DFT results

Within PBEsol, ordered AlAs0.25P0.75 in Cm, No. 8 is found to have a directionally averaged hole effective mass (harmonic mean) of 0.387 m_e and an E_mix (ref. AlAs and AlP, both P63mc) of 5.506 meV atom⁻¹.
A neutral S-on-W antisite in a sheet of WS2 (36-atom cell) was studied in PBEsol, where its valence band maximum below the vacuum level equals 5.30 eV.
Within r2SCAN, Sb(Sn) in ordered Sn0.1Si0.9 in R3m, No. 160 (1 in 4) is found to have a unit-cell edge length a of 3.925 angstrom, a lattice constant c of 48.09 angstrom, a ⟨d_NN⟩ (dopant site, 4-fold coordination) of 2.561 angstrom and a volumetric strain based on volume per atom of -0.372 %.
In the lab, GaN (P63mc) shows a volume of 11.52 Å³/atom (diffraction). Within WC, wurtzite GaN in P63mc is found to have a mean atomic volume of 11.5 Å3/atom.
Pb(Al) (next to 4 As) in InAl2As2Sb in Imm2, No. 44 (1 in 10) was studied in LDA, where its calculated electronic gap between occupied and empty levels equals 0.000 eV.
Within HSE06, Sr2RuSnO6 in I4/m, No. 87 is found to have a largest single-site spin moment (m_max) of 1.199 μB.
L10 MnGa(101) surface in P4/mmm, No. 123 (13.1 Å film) was studied in PBEsol, where its net magnetization equals 1.37 μB/atom.
A 2D sheet of ordered In0.5Ga0.5Se0.5Te0.5 in Cm, No. 8 (3 layers) was studied in LDA, where its calculated E_g (direct) equals 0.893 eV.
Within PBE, V(Si)⁰ (site 1 of 3) in GeSi3C3Sn in P3m1, No. 156 (32-atom cell, from the pure elements) (remark: doubtful: it includes the strain energy of another functional's geometry) is found to have a formation energy E_f of 3.60 eV.
Within r2SCAN, BaSr3 in Fm-3m is found to have a mean atomic volume of 57.8 Å3/atom.
Within PBEsol, Ag5InSnSb in Pmm2, No. 25 is found to have a unit-cell edge length a of 4.839 angstrom, a unit-cell parameter b of 6.221 angstrom and a lattice constant c of 5.200 angstrom.
Within PBEsol, Zr3C2N(10-10) surface in P-31m, No. 162 (9.7 Å film) is found to have a mean density of states in a window of roughly ±0.2 eV centred on E_F of 0.437 states/eV per atom.